We ran RS-DDH on HgV₂O₆ (C2/m) and found that its calculated smallest valence-to-conduction band gap at the same k-point is 4.354 eV.
We ran DFT-HSE06 on CaSnCl₄ (C2/m) and found that its calculated smallest valence-to-conduction band gap at the same k-point is 3.945 eV.
We ran DFT-r2SCAN on Na₃RbAg₂Bi₂ (Pm) and found that its calculated smallest valence-to-conduction band gap at the same k-point is 0.810 eV.
We ran DD-RSH-CAM on InAl₂P₃ (I4̄m2) and found that its calculated smallest valence-to-conduction band gap at the same k-point is 2.597 eV.
We ran WC on Al₃P₂As (P3m1) and found that its calculated smallest valence-to-conduction band gap at the same k-point is 2.338 eV.
When In₂Ga₂S₃Se (Cm) (ε_biax = +3% in the (100) plane) is calculated with HSE06+D3(BJ), the calculated smallest valence-to-conduction band gap at the same k-point is 1.183 eV, the strain energy is 14.21 meV atom⁻¹ and the mean in-plane stress (negative in compression) is 3.045 GPa.
We ran DFT-HSE06 on PbTi2O5 (Pmmn) and found that its calculated smallest valence-to-conduction band gap at the same k-point is 3.909 eV.
We ran optB88-vdW on InGaN₂ (P4̄m2) (ε_biax = -2% in the (100) plane) and found that its calculated smallest valence-to-conduction band gap at the same k-point is 0.450 eV. Experiment gives In0.5Ga0.5N (alloy, wurtzite, P63mc) a band gap of 1.75 eV (film, 295 K, optical absorption).
When SnGeO2 (P4/nmm) is calculated with HISS, the calculated smallest valence-to-conduction band gap at the same k-point is 2.967 eV.
When SnO (P213) is calculated with DFT (LDA), the calculated smallest valence-to-conduction band gap at the same k-point is 2.111 eV. When SnO (P4/nmm) is measured, the smallest direct gap is 2.27 eV.
When Cu₂HgSiSTe₂Se (Cm) (shear strain of +2.4% between the [001] and [010] directions) is calculated with HISS, the calculated smallest valence-to-conduction band gap at the same k-point is 1.339 eV, the strain energy is 1.290 meV atom⁻¹ and the shear stress τ is 0.705 GPa.
When MgBe2P2 (P-3m1) is calculated with PBEsol+D3(BJ), the calculated smallest valence-to-conduction band gap at the same k-point is 2.991 eV.
When CsNaCdS₂ (P3m1) is calculated with HLE17, the calculated smallest valence-to-conduction band gap at the same k-point is 1.934 eV.
We ran DD-RSH-CAM on NaLaIn₂Br₆ (R3) and found that its calculated smallest valence-to-conduction band gap at the same k-point is 5.228 eV.
When La₂O₂Te (I4/mmm) ([110] axis strained by +2.25%, remaining dimensions unchanged) is calculated with DD-RSH-CAM, the calculated smallest valence-to-conduction band gap at the same k-point is 3.177 eV.
We ran B3PW91 on BaSeBr (Immm) (-1.5% [010] uniaxial strain) and found that its calculated smallest valence-to-conduction band gap at the same k-point is 3.197 eV.
When K₂PbGeBr₆ (R3) (external pressure of 3 GPa) is calculated with DD-RSH-CAM, the calculated smallest valence-to-conduction band gap at the same k-point is 2.993 eV.
When InGaS₂Se (Cmc2₁) is calculated with evGW@r2SCAN, the calculated smallest valence-to-conduction band gap at the same k-point is 2.979 eV.
We ran GW (G0W0 from HSE06) on HfZrPtSe₆ (Cm) and found that its calculated smallest valence-to-conduction band gap at the same k-point is 1.461 eV.
We ran DFT-HSE06 on InAl₄Sb₄P (Cm) and found that its calculated smallest valence-to-conduction band gap at the same k-point is 1.347 eV.
We ran HSEsol on Cu2SiS2Te (Imm2) (at 4 GPa) and found that its calculated smallest valence-to-conduction band gap at the same k-point is 1.917 eV.
We ran DFT-HSE06 on CsGaPH (P3m1) and found that its calculated smallest valence-to-conduction band gap at the same k-point is 2.291 eV and its harmonic average of the effective mass of holes over crystal directions is 0.619 m0.
When Ba₃GeO₅ (P4̄3m) is calculated with DFT-HSE06, the calculated smallest valence-to-conduction band gap at the same k-point is 3.877 eV.
We ran GW (G0W0 from PBE) on SnZn₄SSe₄ (R3m) and found that its calculated smallest valence-to-conduction band gap at the same k-point is 1.405 eV.
We ran DD-RSH-CAM on CaZn₂PBr₃ (Pm) and found that its calculated smallest valence-to-conduction band gap at the same k-point is 3.737 eV.
When ScAl₂N₃ (P3m1) (external pressure of 8 GPa) is calculated with DFT-HSE06, the calculated smallest valence-to-conduction band gap at the same k-point is 4.295 eV.
We ran DFT-HSE06 on Li₃LuAs₂ (P3̄m1) and found that its calculated smallest valence-to-conduction band gap at the same k-point is 1.994 eV.
When Mg₂SeTe (P4/mmm) is calculated with DFT-HSE06, the calculated smallest valence-to-conduction band gap at the same k-point is 1.673 eV.
When WAlO₄ (C2/m) (+2% (001) biaxial strain, out-of-plane dimension fixed) is calculated with DFT (LDA), the calculated smallest valence-to-conduction band gap at the same k-point is 1.089 eV.
We ran GW (G0W0 from r2SCAN) on CaBi2HfO6 (R3) and found that its calculated smallest valence-to-conduction band gap at the same k-point is 4.605 eV.
We ran PBE0 on SiO₂ (C2) ([100] axis strained by +1.5%, remaining dimensions unchanged) and found that its calculated smallest valence-to-conduction band gap at the same k-point is 8.260 eV. In experiments on unstrained SiO2 (P42/mnm), the optical gap is 8.75 eV (single crystal, 290 K, optical absorption threshold).
When MgZn₂P₂ (P3̄m1) is calculated with DFT-HSE06, the calculated smallest valence-to-conduction band gap at the same k-point is 2.163 eV and the harmonic average of the effective mass of holes over crystal directions is 0.297 m0.